[PET-MAD-S 1.6 (machine-learned potential)] CuAgCl6 (space group P312): volume = 21.5 Å3/atom
[DFT (PBEsol)] Hg2CdMgSe4 (space group P4mm), on the lattice of MgCdHg2S4: density of states N(E) averaged over approximately EF ± 0.2 eV = 0.334 states/eV per atom
[r2SCAN meta-GGA] AlNi7 (space group P2/m): E_form = -0.15 eV atom⁻¹
[DD-RSH-CAM] B8P6SbAs (space group Amm2), -3.6% uniaxial strain along [001]: calculated electronic band gap = 1.20 eV
[AM05] BiLa4SbSe2 (space group P2/m): calculated electronic band gap = 0.00 eV
[LDA (VWN)] CoTaSi (space group Pnma): density of states N(E) averaged over approximately EF ± 0.4 eV = 0.468 states/eV per atom
[r2SCAN meta-GGA] BaMgZn2 (space group R3m), -2% uniaxial strain along [0001]: volume = 27.1 Å3/atom
[PET-MAD-S 1.6 (machine-learned potential)] Nb10Ge7 (space group P-31m): Hill-averaged shear modulus GH = 94.43 GPa, Hill-averaged Young's modulus = 236.8 GPa, C11 = 308.9 GPa, C12 = 105.4 GPa, C13 = 88.83 GPa, C33 = 263.6 GPa
[MS-B86bl] In2B3N3P2 (space group I-4m2) (remark: doubtful: it includes the strain energy of another functional's geometry): E_form = 0.11 eV atom⁻¹
[rVV10] C8H22N2O20 (space group P-1), at 1.5 GPa (remark: doubtful: the cell's symmetry or starting geometry may have kept it from a lower structure): volume = 8.0 Å3/atom; vs measured: C8H22N2O20 (P-1) at ambient pressure: volume = 9.01 Å³/atom (298 K, diffraction)
[r2SCAN meta-GGA] Zn6HgCdTe8 (space group Cm), +3% uniaxial strain along [010]: distance from cadmium to the furthest atom in its first coordination sphere = 2.822 angstrom, ⟨ε⊥⟩ = -0.860 %
[DFT (PBEsol)] ErCsSe2 (space group R-3m): volume = 31.3 Å3/atom